Simulation summary

Compound; Space group; Case; Functional; Remark; Result; measured
InGaSSe; R3m; -; MACE-MPA-0+D3(BJ) (machine-learned potential); -; lowest optical phonon at the zone centre (negative if imaginary) 26.44 cm⁻¹; -
Rb2TlI3; Immm; -; PET-OMat-S (machine-learned potential); -; "shear modulus (Hill average) 4.89 GPa; Young's modulus (Hill average) 12.71 GPa; Poisson's ratio (Hill average) 0.299; longitudinal speed of sound in a polycrystal 2.018 km/s; transverse speed of sound in a polycrystal 1.081 km/s; elastic Debye temperature 97.58 K"; -
LaAgCdSb2; P3m1; at 2 GPa; PET-OMat-S+D3(BJ) (machine-learned potential); -; lowest optical phonon at the zone centre (negative if imaginary) 46.12 cm⁻¹; -
HfMoVN3; Imm2; -; r²SCAN; -; density of states within about 0.2 eV of the Fermi level 0.503 states/eV per atom; -
InGa6N7; R3m; -; PET-OMAD-S (machine-learned potential); -; "shear modulus (Hill average) 88.32 GPa; Young's modulus (Hill average) 225.6 GPa; elastic constant C11 306.3 GPa; elastic constant C12 106.7 GPa; elastic constant C13 85.55 GPa; elastic constant C33 352.5 GPa"; -
MgSn2S2Se; I4/mmm; -; SCAN; -; hole mass (harmonic mean over directions) 0.199 m_e; -
Zr6Ta3Ir2Rh; Cmmm; +1.5% biaxial strain in the (100) plane; GGA-PBEsol; without LO-TO splitting; top optical phonon 211 cm-1; -
ordered Sn0.5Ge0.25Si0.25; Pmm2; at 0.5 GPa; r²SCAN; -; density of states within about 0.2 eV of the Fermi level 0.034 states/eV per atom; -
Pd3AgCu2; P-3m1; -; HSE; -; energy of formation -0.15 eV/atom; -
Cu5Ag; P2/m; -; GGA-PBEsol; -; "density of states within about 0.4 eV of the Fermi level 0.308 states/eV per atom; highest zone-centre vibration of the computed cell 252.1 cm⁻¹"; -
Ga2AlP2As; Cm; -; DFT-LDA; -; calculated band gap 1.35 eV; -
KMg2GaO4; I-42m; -; HSE06+BSE; -; "binding energy of the lowest direct exciton 0.661 eV; energy of the lowest bright exciton 3.831 eV; refractive index at 589 nm with excitons 1.827"; -
ZrMo2C; P63/mmc; -; GGA-PBEsol; -; volume 14.7 Å³/atom; -
Ca3Al2As4; C2/c; -2.4% biaxial strain in the (010) plane; HSE; -; "calculated smallest direct gap 1.603 eV; energy relative to the unstrained cell 10.58 meV/atom; mean in-plane stress, positive in tension -3.069 GPa"; -
Ge6S5Se; C2/m; -; DFT-LDA; doubtful: it includes the strain energy of another functional's geometry; energy of formation -0.31 eV/atom; -
Ba2AlBiO6; Fm-3m; -; HSE; doubtful; hole mass (harmonic mean over directions) 0.971 m_e; -
silicon diselenide; P-3m1; on the lattice of SiS2; vdW-DF3-opt2; -; calculated band gap 0.00 eV; unstrained SiSe2 (phase not stated): band gap = 2.4 eV
hcp Ag; P63/mmc; -; EAM (force field); -; volume 17.2 Å³/atom; volume = 17.81 Å³/atom (diffraction)
ThCr2Si2-type BaRu2As2; -; -; rSCAN; -; density of states within about 0.2 eV of the Fermi level 0.344 states/eV per atom; -
LiCaBN2; I-4m2; -; GGA-PBEsol; -; static permittivity 11.1; -
wurtzite-derived Mg2PN3; -; -2% biaxial strain in the (100) plane; r²SCAN; -; volume 10.4 Å³/atom; unstrained Mg2PN3 (Cmc21): volume = 10.87 Å³/atom (diffraction)
Hf2Si; I4/mcm; +1% uniaxial strain along [110]; HSE; -; volume 18.8 Å³/atom; -
Mn3FeRu2Ni3Ga3; Imm2; -; GGA-PBEsol; -; energy of formation -0.20 eV/atom; -
Cd2MgHg2ZnS6; Cm; -; WC; -; volume 24.1 Å³/atom; -
Ca2SnTe3; P-3m1; -; GGA-PBEsol; -; bulk modulus 42 GPa; -
NbIrCuAl; F-43m; -; DFT-LDA; -; energy of formation -0.47 eV/atom; -
Ti2Si; P-62m; -; GGA-PBEsol; -; "resistivity from phonons at 300 K (in the basal plane) 66.03 μΩ cm; resistivity from phonons at 300 K (along c) 12.85 μΩ cm; electron-phonon coupling constant λ 0.170; electrons' mean free path at 300 K 8.355 nm"; -
Mg4Se7O; R3; -; PBE0-1/3; -; calculated band gap 3.43 eV; -
B2NP; P-4m2; +2.4% biaxial strain in the (001) plane, other dimensions held; PET-OMat-S (machine-learned potential); -; "energy relative to the unstrained cell 16.46 meV/atom; mean in-plane stress, positive in tension 11.95 GPa"; -
Mg3Y3PdSi2; P-62m; -; optB86b-vdW; -; density of states within about 0.2 eV of the Fermi level 0.409 states/eV per atom; -
HfAuNiCu; Pmmm; -; GGA-PBEsol; -; energy of formation -0.18 eV/atom; -
SrNi2Si2N; I4/mmm; +2% uniaxial strain along [100]; HSE; -; lowest optical phonon at the zone centre (negative if imaginary) 137.5 cm⁻¹; -